{"formula": "Ba4 O11 Ta4", "sg": "P4/mmm, tetragonal", "xc": "r²SCAN", "formation energy per atom [eV atom⁻¹]": -2.96}
{"formula": "Ag1 Al1 O2", "sg": "P6_3/mmc, hexagonal", "xc": "HSE06", "calculated Eg (direct) [eV]": 4.09}
{"formula": "B2 O6 Sr3", "sg": "R-3c, rhombohedral", "xc": "diffusion Monte Carlo on cohesion (with LDA's fixed nodes, against r²SCAN)", "diffusion Monte Carlo correction to the cohesive energy [eV atom⁻¹]": -0.05}
{"formula": "Ca1 S2 Sr1", "sg": "P4/mmm, tetragonal", "xc": "r²SCAN", "bulk modulus K [GPa]": 56}
{"formula": "orthorhombic BaSiO3", "xc": "diffusion Monte Carlo on cohesion (with LDA's fixed nodes, against r²SCAN)", "diffusion Monte Carlo correction to the cohesive energy [eV atom⁻¹]": -0.04}
{"formula": "Al1 I1 S1", "sg": "P2_1/m, monoclinic", "xc": "HSE06", "calculated bandgap energy [eV]": 2.45}
{"formula": "NaCu3Ni4O12", "sg": "Im-3", "xc": "r²SCAN", "largest site-resolved magnetic moment [μ_B]": 0.58, "Js [T]": 0.13, "magnitude of the spin polarisation of the Fermi-level density of states [%]": 74, "energy of the lowest non-ferromagnetic order relative to the ferromagnetic state [meV per magnetic atom]": 27}
{"formula": "Ag2ZnSiO4", "sg": "Pc", "xc": "r²SCAN+rVV10", "formation energy per atom [eV atom⁻¹]": -1.63}
{"formula": "K6 Mn1 Te4", "sg": "P6_3mc, hexagonal", "xc": "HSE06", "calculated bandgap energy [eV]": 2.54}
{"formula": "Ga2 Hg3 S6", "sg": "R3, rhombohedral", "xc": "r²SCAN+rVV10", "cell volume per atom [Å3/atom]": 23.9}
{"formula": "Pb4 S3 Se1", "sg": "R-3m, rhombohedral", "xc": "r²SCAN", "formation energy per atom [eV atom⁻¹]": -0.66}
{"formula": "Al3 Mn1 Ta2", "sg": "R-3m, rhombohedral", "xc": "r²SCAN", "elastic shear modulus [GPa]": 125, "elastic modulus [GPa]": 299}
{"formula": "Th4Ge3N2", "sg": "I4/mmm", "xc": "r²SCAN", "remark": "the magnetic order is undecided", "largest site-resolved magnetic moment [μ_B]": 0.19, "Js [T]": 0.04, "magnitude of the spin polarisation of the Fermi-level density of states [%]": 21, "energy of the lowest non-ferromagnetic order relative to the ferromagnetic state [meV per magnetic atom]": 0.4}
{"formula": "In2 P1 Sb1", "sg": "I-42d, tetragonal", "xc": "r²SCAN", "mean linear thermal expansion coefficient at 300 K within the full quasi-harmonic approximation (r2SCAN) [10⁻⁶/K]": 5.8, "proportion of the positive part of the thermal expansion coefficient α at 300 K cancelled by phonons with Grüneisen parameter γ < 0, from the r2SCAN functional [%]": 18}
{"formula": "BaCoSi2", "sg": "Cmcm", "case": "no spin", "xc": "r²SCAN", "calculated density [g/cc]": 5.19, "E_coh per atom [eV atom⁻¹]": 4.23, "D(EF) [per eV per atom]": 0.582}
{"formula": "antifluorite Sr2Si(111) slab", "xc": "r²SCAN", "ionization potential (IP) [eV]": 2.45}
{"formula": "CrB-type ThPt", "xc": "r²SCAN", "magnetic moment per atom [Bohr magnetons per atom]": 0.00}
{"formula": "N1 Ti4", "sg": "C2/m, monoclinic", "xc": "r²SCAN", "calculated density [g/cc]": 4.71, "formation energy ΔEcp relative to the most competing phases [meV per atom]": 14, "E_coh per atom [eV atom⁻¹]": 5.57, "D(EF) [per eV per atom]": 0.48}
{"formula": "Sr3Sc4O9", "sg": "R32", "xc": "r²SCAN+rVV10", "magnetic moment per atom [Bohr magnetons per atom]": 0.00}
{"formula": "O3-type NaCrS2", "xc": "HSE06", "calculated bandgap energy [eV]": 2.35}
{"formula": "ZnSO4", "sg": "F-43m", "xc": "r²SCAN", "formation energy per atom [eV atom⁻¹]": -1.47, "observed": "ZnSO4 (Pnma): formation enthalpy -983 kJ/mol (powder, standard thermochemical table)"}
{"formula": "Pt2 Sb3 Sn1", "sg": "Pm, monoclinic", "xc": "r²SCAN", "elastic shear modulus [GPa]": 51, "elastic modulus [GPa]": 133}
{"formula": "Ca2 Ir1 O6 Ru1", "sg": "P2_1/c, monoclinic", "xc": "HSE06", "formation energy per atom [eV atom⁻¹]": -1.80}
{"formula": "AgZnGaTe3", "sg": "Cm", "xc": "HSE06", "calculated Eg (direct) [eV]": 0.93}